At the PET-OMat-S (machine-learned potential) level, Fe2SrAs2 [#139] shows a volume of 18.4 Å³/atom. In the lab, Fe2SrAs2 (I4/mmm) shows a volume of 19.04 Å³/atom (diffraction). According to PBE, ZnCd3S2Te2 [#35] has a volume of 29.0 Å³/atom. According to PBE, CuPt [#187] has a volume of 14.0 Å³/atom. At the SevenNet-0 (machine-learned potential) level, tetragonal CrB shows a volume of 8.4 Å³/atom. In the lab, CrB (Cmcm) shows a volume of 8.55 Å³/atom (diffraction). According to PBE+D3(BJ), MoNbS2Se2 [#6] has a volume of 18.9 Å³/atom. At the WC level, BiBaO2Cl [#63] shows a volume of 21.6 Å³/atom. At the PBEsol level, Ga2CO [#160] shows a volume of 12.3 Å³/atom. At the MACE-MPA-0+D3(BJ) (machine-learned potential) level, Nb2O5 [#59] shows a volume of 14.5 Å³/atom. As measured, Nb2O5 (C2/c) has a volume of 11.91 Å³/atom (diffraction). According to SevenNet-0 (machine-learned potential), InAl3Cu2Ni2 [#107] (remark: doubtful: it relaxed to a cell whose proportions differ from the given one's by over 8%) has a volume of 13.8 Å³/atom. At the PET-OMat-S (machine-learned potential) level, Ba2MnO3 [C2/c] (remark: not the ground state) shows a volume of 19.0 Å³/atom. In the lab, Ba2MnO3 (Cc) shows a volume of 17.88 Å³/atom (diffraction). At the PET-OMat-S (machine-learned potential) level, AlGaAsN [Pmm2] shows a volume of 16.6 Å³/atom. According to PBE, Zn3Hg2CdSe6 [#8] has a volume of 26.8 Å³/atom.